DFT results

* As2In5PSb2 [C2/m]: GGA-PBEsol softest optical mode frequency at q = 0 (negative if unstable) 42.74 1/cm
* In4MgO8Zn [R3m]: SCAN+rVV10 (remark: doubtful: it includes the strain energy of another functional's geometry) E_form -2.01 eV/atom
* FrK3F4 [Cmmm]: r2SCAN meta-GGA softest optical mode frequency at q = 0 (negative if unstable) 51.37 1/cm
* Mg2O3SZn2 [Cm]: HSE06 hybrid DFT calculated band gap E_g 2.19 eV
* CdO4Zn3 [R-3m], keeping the MgZn3O4 lattice: HSE06 hybrid DFT calculated band gap E_g 2.30 eV; vs expt.: CdO4Zn3 (alloy, P63mc): band gap = 2.46 eV (film, near-band-edge luminescence)
* MgTaZr2 [Cmmm]: optB88-vdW electronic density of states near the Fermi level (within about 0.2 eV) 0.956 states/eV per atom, Fermi velocity averaged over the Fermi surface 2.895 10⁵ m/s
* AsN2Ti3 [P63/mmc]: r2SCAN meta-GGA electrical resistivity at 300 K 45.0 uOhm cm
* Co2FeSi [Fm-3m], (001) biaxial strain, ε = +2.25%: HSE06 hybrid DFT softest optical mode frequency at q = 0 (negative if unstable) 234.5 1/cm
* Al2NbRu4Ti [Pmm2]: GGA-PBEsol (remark: without LO-TO splitting) highest phonon wavenumber at q = 0 (without LO–TO splitting) 364 1/cm
* AlAsGaN [P2221], (010) biaxial strain, ε = -2%: HSE06 hybrid DFT calculated band gap E_g 0.00 eV
* Sc4S [R-3m]: DFT-LDA (remark: doubtful: it includes the strain energy of another functional's geometry) E_form -0.75 eV/atom
* Ir3Ni [R-3m]: WC electronic density of states near the Fermi level (within about 0.2 eV) 1.237 states/eV per atom, Fermi velocity averaged over the Fermi surface 4.137 10⁵ m/s, maximum local spin moment 0.000 μB